Computed values

Within DFT (PBEsol), In_V in corundum-type V₂O₃ (R-3c, #167) (1 out of 16) (remark: doubtful: the cells may be in different spin or electronic states, so their differences needn't come from the stated change) is found to have a spin polarisation near the Fermi level of 23.17 % and a net spin moment of the cell of 9.49 μB. orthorhombic Ba₄TiCoO₈ (Cmmm, #65) was studied in DFT (PBEsol), where its spin polarisation near the Fermi level equals -64.81 % and its largest spin moment on one atom equals 0.660 μB. tetragonal CePd₂Ge₂ (I4/mmm, #139) was studied in DFT (PBEsol), where its spin polarisation near the Fermi level equals 37.70 % and its largest spin moment on one atom equals 0.496 μB. Measurements on CePd2Ge2 (I4/mmm) find an ordered moment of 0.85 μB (ThCr2Si2-type tetragonal, powder, for Ce, 1.8 K, neutron diffraction). Within r2SCAN meta-GGA, Mn_Ni[0] (site 3 of 3) in monoclinic Mn₂Fe₃Ni₅ (P2/m, #10) (cell size N_atoms = 30) is found to have a spin polarisation near the Fermi level of -35.31 %, a net spin moment of the cell of 57.44 μB and a largest spin moment on one atom of 3.479 μB. Within r²SCAN+D3(BJ), a sheet of Eu3Bi2S4F4 (I4/mmm) (1 layer) is found to have a spin polarisation near the Fermi level of 90.17 % and a largest spin moment on one atom of 6.718 μB. Within HSE06 hybrid DFT, the (110) surface of Fe5Co3Pd2 (P4/mmm) (7.7 Å film) (remark: doubtful) is found to have a spin polarisation near the Fermi level of 19.11 %. CoRh2Pd12 (C2/m) was studied in r2SCAN meta-GGA (remark: doubtful), where its spin polarisation near the Fermi level equals -33.82 %. rhombohedral Li₂IrCl₆ (R-3, #148) was studied in vdW-DF (remark: doubtful: the smearing may have much effect on the result), where its spin polarisation near the Fermi level equals -21.60 % and its largest spin moment on one atom equals 0.255 μB. Within DFT (PBEsol), Oᵢ[0] in tetragonal Fe₄CoAl₅ (P4/mmm, #123) (cell size N_atoms = 40) is found to have a spin polarisation near the Fermi level of -42.93 %, a net spin moment of the cell of 11.17 μB and a largest spin moment on one atom of 1.338 μB. Within r2SCAN meta-GGA, the (100) surface of MnPdP (P4/nmm) (3.6 Å film) is found to have a spin polarisation near the Fermi level of 28.45 % and a largest spin moment on one atom of 3.957 μB. Mn_Sc in trigonal ScAl₂Si₂ (P-3m1, #164) (16.7% Mn doping) was studied in DFT-LDA, where its spin polarisation near the Fermi level equals -5.30 %, its net spin moment of the cell equals 3.954 μB and its largest spin moment on one atom equals 3.460 μB. The (11-20) surface of CoCu (R-3m) (3.7 Å film) was studied in r²SCAN+rVV10 (remark: doubtful), where its spin polarisation near the Fermi level equals -50.38 %. tetragonal UPtGa₅ (P4/mmm, #123) was studied in r2SCAN meta-GGA (remark: not the ground state; doubtful), where its spin polarisation near the Fermi level equals 20.52 % and its largest spin moment on one atom equals 2.073 μB. When it is measured, the ordered moment is 0.25 μB (for U). Within r2SCAN meta-GGA, a (110) slab of MnCu₂Al Heusler alloy (Fm-3m, #225) (slab thickness = 6.2 Å) (remark: doubtful) is found to have a spin polarisation near the Fermi level of -1.13 %. Within r²SCAN-L, tetragonal MnV₂O₄ (I4₁/amd, #141) (remark: not the ground state) is found to have a spin polarisation near the Fermi level of 94.80 % and a largest spin moment on one atom of 4.397 μB. Measurements on MnV2O4 (Fd-3m) find an ordered moment of 4.2 μB (for Mn, roughly, at 5 K, by neutron diffraction, on a powder). Within DFT (PBEsol), cubic LiTi₃Co₈Si₄ (Pm-3m, #221) is found to have a spin polarisation near the Fermi level of 28.14 %, a largest spin moment on one atom of 0.658 μB and an energy of mixing from TiCo2Si and LiCo2Si in the Fm-3m structure of -16.77 meV/atom. Within HSE12, rhombohedral Hf₂Mn₃Fe (R-3m, #166) is found to have a spin polarisation near the Fermi level of 9.49 % and a largest spin moment on one atom of 3.607 μB. Within SCAN+rVV10, hexagonal Fe (P6/mmm, #191) (remark: doubtful) is found to have a spin polarisation near the Fermi level of -33.20 %. Within r2SCAN meta-GGA, Oᵢ[0] in cubic Fr₂CuF₆ (Fm-3m, #225) (cell size N_atoms = 36) (remark: doubtful) is found to have a spin polarisation near the Fermi level of 99.69 %, a net spin moment of the cell of 2 μB and a largest spin moment on one atom of 2.202 μB. Within HISS, Au_Pt in hexagonal Pt₂Ni₃Cu₅ (P-6m2, #187) (25% Au doping) (remark: doubtful) is found to have a spin polarisation near the Fermi level of 11.10 %. Within HSE06 hybrid DFT, a thin film exposing the (001) face of MnAl₂Ge (around 8 Å in thickness, indices relative to the ordered structure's axes) (remark: doubtful) is found to have a spin polarisation near the Fermi level of 7.47 %. Li_Co in cubic MnCo₂Ge (Fm-3m, #225) (1 out of 16) was studied in DFT (PBEsol) (remark: doubtful: the average over energy may be far from the value at the Fermi level itself, and can even change the other way), where its spin polarisation near the Fermi level equals 64.17 %. Within r2SCAN meta-GGA, the (010) surface of MnB4 (Pnnm) (16.0 Å film) (remark: doubtful) is found to have a spin polarisation near the Fermi level of 3.30 %. Al_In in tetragonal U₂Ni₂In (P4/mbm, #127) (1 out of 6) was studied in DFT-LDA (remark: doubtful: the average over energy may be far from the value at the Fermi level itself, and can even change the other way), where its spin polarisation near the Fermi level equals 47.30 %. A (100) slab of tetragonal BaMnFeAs₂ (I-4m2, #119) (slab thickness = 7.9 Å) was studied in WC (remark: doubtful), where its spin polarisation near the Fermi level equals 2.27 %. Within DFT (PBEsol), the (0001) surface of EuCd2Sb2 (P-3m1) (14.9 Å film) is found to have a spin polarisation near the Fermi level of 95.59 % and a largest spin moment on one atom of 6.879 μB. The (101) surface of Ti5Co3Al2 (P4/mmm) (11.3 Å film) was studied in DFT (PBEsol), where its spin polarisation near the Fermi level equals 0.70 % and its largest spin moment on one atom equals 0.576 μB. Within r2SCAN meta-GGA, the (100) surface of FeRhCu2 (I-4m2) (3.7 Å film) (remark: doubtful) is found to have a spin polarisation near the Fermi level of -32.63 %. Within OFR2, Va_O[0] (5-fold site) in tetragonal Ca₆VO₈ (I4/mmm, #139) (cell size N_atoms = 30) is found to have a spin polarisation near the Fermi level of 96.61 %, a net spin moment of the cell of 4 μB and a largest spin moment on one atom of 1.537 μB. Mn_W in rhombohedral RbWCl₆ (R-3m, #166) (1 out of 4) was studied in r²SCAN+rVV10, where its spin polarisation near the Fermi level equals 83.68 %, its net spin moment of the cell equals 5 μB and its largest spin moment on one atom equals 3.009 μB. Within DFT-LDA, Ag_Co in L21 Co₂FeAl (12.5% Ag doping) (remark: doubtful) is found to have a spin polarisation near the Fermi level of -46.73 %. A (110) slab of tetragonal Fe₃PtNi₂ (P4/mmm, #123) (slab thickness = 3.6 Å) was studied in DFT (PBEsol) (remark: doubtful), where its spin polarisation near the Fermi level equals -56.60 %.